TbLa3V8As8 in P4/mmm by DFT (PBE) → cell volume per atom 18.9 Å³/atom
SrHf5 in P2/m, No. 10, +0.75% uniaxial strain along [010] by DFT-LDA → density of states N(E) averaged over approximately EF ± 0.2 eV 1.260 states/eV per atom
hexagonal manganese telluride, -1.5% uniaxial strain along [0001] by PW91 → net magnetization 0.00 μB per atom
Ag5CuSn2 in Pmm2, No. 25, -1% uniaxial strain along [010] by PW91 → cell volume per atom 18.8 Å³/atom
gallium nitride (GaN), +2% biaxial strain in the (0001) plane, other dimensions held by DFT (PBE) → computed lowest direct band-gap energy E_dir 1.435 eV; vs measured: unstrained GaN (P63mc): band gap = 3.5 eV (bulk)
cubic LaAlO3 in Pm-3m, +1% uniaxial strain along [001] by revPBE → computed lowest direct band-gap energy E_dir 3.419 eV; vs measured: unstrained LaAlO3 (perovskite, R-3c): band gap = 5.6 eV
ordered Ga0.75Al0.25N in P-43m, No. 215, +1.6% biaxial strain in the (001) plane, other dimensions held by PET-MAD-S 1.6+D3(BJ) (machine-learned potential) (remark: without LO-TO splitting) → highest optical phonon frequency at Γ 694 cm^-1
Be3MgO4 in Pm by GW (G₀W₀@PBE) → computed lowest direct band-gap energy E_dir 8.213 eV
Ti4SSe6Te in P3m1, on the lattice of Hf4SSe6Te by PBEsol+SOC → computed Eg 0.00 eV
Lu3GeN3O2 in Fmm2, No. 42 by MACE-MPA-0 (machine-learned potential) (remark: without LO-TO splitting) → highest optical phonon frequency at Γ 890 cm^-1
ordered In0.2Ga0.8P in R3m, No. 160, at 1 GPa by DFT (PBE) → CBM effective mass 0.09 mₑ
LaLuSi2O7 in C2, No. 5 by SevenNet-0 (machine-learned potential) → G_Hill 49.80 GPa, Young's modulus (Voigt–Reuss–Hill average) 132.2 GPa, Poisson's ratio (Hill) 0.327, vL (polycrystal) 6.031 km s⁻¹, shear sound speed (polycrystalline) 3.057 km s⁻¹, Debye temperature from elastic constants 426.8 K
3R-WS2 in R3m by HSEsol → computed Eg 1.39 eV; vs measured: optical gap = 2.07 eV (3R)
PtS2 in Pnnm by LAK → computed Eg 0.00 eV; vs measured: PtS2 (P-3m1): band gap = 0.95 eV
ferroelectric lithium niobate, -0.8% uniaxial strain along [0001] by DFT (PBEsol) → energy relative to the unstrained structure 0.433 meV atom⁻¹, axial stress under uniaxial loading (tensile positive) -1.612 GPa
Ga3AlIn2N6 in P31m, No. 157 by PET-OMat-S (machine-learned potential) → cell volume per atom 12.9 Å³/atom
TiTa3O8 in P2/m, No. 10 by DFT (PBEsol) → net magnetization 0.05 μB per atom
Al4P3As in R3m, -0.5% uniaxial strain along [11-20] by DFT (PBEsol) (remark: doubtful) → CBM effective mass 0.32 mₑ
HfZr2Ti2N5 in R3m, +2.4% biaxial strain in the (0001) plane by optB86b-vdW → density of states N(E) averaged over approximately EF ± 0.2 eV 0.361 states/eV per atom
gold (Au) in Im-3m, No. 229 by r2SCAN meta-GGA → cell volume per atom 17.7 Å³/atom; vs measured: Au (Fm-3m): volume = 16.96 Å³/atom (diffraction)
Li2PbTeO6 in R3 by SevenNet-l3i5 (machine-learned potential) → G_Hill 60.51 GPa, Young's modulus (Voigt–Reuss–Hill average) 150.6 GPa, C11 173.5 GPa, C12 52.76 GPa, C13 63.11 GPa, C33 180.1 GPa
Ti2PtNiSi4 in Pm, No. 6, -0.5% biaxial strain in the (001) plane by PET-OMat-S (machine-learned potential) → cell volume per atom 14.8 Å³/atom
HfTi3Si8 in C222 by PBE+SOC → density of states N(E) averaged over approximately EF ± 0.4 eV 0.351 states/eV per atom
InAl2N3 in Immm, No. 71, on the lattice of GaAl2N3 by r2SCAN meta-GGA → CBM effective mass 0.38 mₑ
Ni3Pd in P63/mmc by SevenNet-l3i5 (machine-learned potential) → formation energy 0.00 eV atom⁻¹
BaCaHf2O6 in P4/mmm by DFT-LDA → formation energy -3.88 eV atom⁻¹
Zr3GeSn2 in Cm, No. 8 by r2SCAN meta-GGA → density of states N(E) averaged over approximately EF ± 0.2 eV 0.385 states/eV per atom
Cs2VPbCl6 in Fm-3m, on the lattice of Cs2VPbBr6 by LAK → net magnetization 0.30 μB per atom
InTaN2F2 in P-4m2 by DFT (PBE) → computed lowest direct band-gap energy E_dir 1.280 eV
hafnium germanate (HfGeO4) in P-4m2, No. 115 by MACE-MPA-0 (machine-learned potential) → min. optical phonon freq. at Γ (imag. as negative) 37.38 cm^-1
Fe2PtPd3Ni2 in Pmm2, No. 25, +0.8% biaxial strain in the (001) plane by SevenNet-l3i5 (machine-learned potential) → cell volume per atom 13.7 Å³/atom
HfZrTiN3 in Imm2, No. 44 by DFT (PBE) → computed Eg 0.00 eV